formula	space group	case	measured	method	remark	result
ZnPt3O7	Pmn2_1, No. 31	-	-	r2SCAN+U	-	E_form -0.87 eV per atom
YGeO2(AsO4)	P2_1/m, No. 11	-	-	r²SCAN	-	theoretical band gap Eg 3.77 eV
SrAgAs	P6_3/mmc, No. 194	-	volume 24.55 Å³/atom (diffraction)	r2SCAN+rVV10	-	cell volume per atom 24.4 Å³/atom
Na4AgAlTe4	Pbca, No. 61	-	-	r2SCAN+rVV10	-	cell volume per atom 32.0 Å³/atom
TlAl3Te5	R32, No. 155	-	-	HSE	-	theoretical band gap Eg 2.01 eV
Pd2AgZn	I4/mmm, No. 139	-	-	r²SCAN	-	ρ_calc 10.62 g/cc; energy relative to competing phases 60 meV/atom; atomisation energy per atom 3.45 eV per atom; electronic DOS g(EF) 0.21 per eV per atom
ZnB2O4	I-4, No. 82	temperature: 300, mass of: Zn, mass: 9.0	-	Boltzmann equation in r2SCAN, with Zn's mass set to 9	-	relative coherence contribution to the lattice thermal conductivity at 300 K (BTE, r2SCAN, one element's mass changed) 0.33 %; four-phonon contribution to the total scattering rate of heat-carrying phonons at 300 K with one element's mass modified (BTE, r2SCAN) 3.0 %; phonon MFP at 50% κL accumulation at 300 K from the r2SCAN BTE with the atomic mass of one element modified 102.0 nm; lattice thermal conductivity along the a axis at 300 K from the Boltzmann transport equation in r2SCAN with the atomic mass of one element changed 60.47 W m-1 K-1; κl,b (300 K, BTE, r2SCAN, mass substitution on one element) 60.47 W m-1 K-1; c-axis lattice thermal conductivity at 300 K from the Boltzmann transport equation in r2SCAN with the atomic mass of one element altered 60.20 W m-1 K-1
ordered ZnSb1.5As0.5	P4_1, No. 76	temperature: 900, bands: hse06, carriers: electrons, doping: 19	-	perturbation theory (r2SCAN)	-	electronic dielectric constant supplied to AMSET 12.7
Bi2O2Te(001)	I4/mmm, No. 139	-	-	r²SCAN	may be polar	E_surf 0.99 J/m²
MgRhIn	P-62m, No. 189	-	-	r²SCAN	-	bulk modulus B 105 GPa
Ti2GeO6	I4_1/amd, No. 141	-	-	DD-RSH-CAM with spin-orbit coupling	-	theoretical DD-RSH-CAM minimum direct gap minus fundamental gap 0.30 eV
Ag2Br(010)	Cmcm, No. 63	-	-	r2SCAN+rVV10	-	WF 5.82 eV
Ge13Se3	Pmma, No. 51	temperature: 300	-	Boltzmann equation in r2SCAN	without scattering by electrons	lattice thermal conductivity (κxx + κyy + κzz)/3 at 300 K (r2SCAN, BTE) 5.84 W m-1 K-1; lowest directional κL at 300 K (r2SCAN) 1.76 W m-1 K-1; lattice thermal conductivity anisotropy κ_max/κ_min at 300 K (r2SCAN) 6.5
CaMgCoH6	F-43m	-	-	r2SCAN, from the optical spectrum	-	Drude plasma energy ħω_p 2.08 eV
Hg2Mo2O7	P-1	-	-	GGA-PBEsol	-	cell volume per atom 18.2 Å³/atom
BaSrMg2Zn2P4	P-3m1, No. 164	-	-	r2SCAN+rVV10	-	E_form -0.98 eV per atom
Zr7I6Br8	R3	temperature: 900, bands: hse06, doping: 19	-	Boltzmann transport at a constant relaxation time (r2SCAN's bands fitted to HSE06's, with spin-orbit coupling)	-	n-type Seebeck coefficient S (10¹⁹ cm⁻³, 900 K, CRTA) -511 μV K⁻¹; transport effective mass at an electron density of 10¹⁹ cm⁻³ and 900 K 0.93 m_e; Nv*K* (n-type, 10¹⁹ cm⁻³, 900 K) 2.8; doping-optimized n-type power factor at 900 K for a 10 fs scattering time 46.3 μW/(cm K²); doping-optimised n-type power factor along the most favourable axis at 900 K for a 10 fs scattering time 48.1 μW/(cm K²); best-to-worst-axis S²σ ratio at 900 K, at the electron concentration that maximises the best-axis S²σ 1.1
Ca7Sn2Bi2	R-3m, No. 166	-	-	r²SCAN	-	E_form -0.88 eV per atom
SrTiO3	R-3c, No. 167	wavelength: 193	SrTiO3 (Pm-3m): electronic permittivity 6.1 (refractive index squared)	HSE06 with independent particles	-	HSE06 absorption coefficient at 193 nm 94.60 per μm; electronic dielectric constant ε∞ (HSE06, IPA) 4.65; HSE06 Abbe number 20.8
LaCuO2	P63/mmc	temperature: 300	-	Boltzmann equation in PET-MAD, on a structure that the potential relaxed and DFT didn't	-	relative coherence contribution to the lattice thermal conductivity at 300 K (BTE, machine-learned potential) 0.79 %; relative weight of the four-phonon channel in the scattering of phonons that carry heat, from MLIP-based Boltzmann transport at 300 K 12.1 %; MLIP-BTE mean free path Λ50 at 50% thermal conductivity accumulation at 300 K 116.1 nm; MLIP lattice thermal conductivity in the a direction at 300 K from the phonon BTE 12.25 W m-1 K-1; lattice thermal conductivity κb at 300 K from BTE calculations with an ML potential 12.25 W m-1 K-1; lattice thermal conductivity along [001] at 300 K obtained by solving the BTE with MLIP force constants 16.30 W m-1 K-1
ZnAl2SiN4	Pmn2_1, No. 31	-	-	r²SCAN	-	high-frequency dielectric constant ε∞ (r2SCAN) 4.50
Mo4N3H(11-20)	P6_3/mmc, No. 194	-	-	GGA-PBEsol	-	E_surf 2.16 J/m²
CaNb2O4	Pbcm, No. 57	-	-	HSE	-	theoretical minimum direct band gap 2.35 eV
Sc3ON(01-12)	R-3, No. 148	-	-	r²SCAN	-	WF 2.92 eV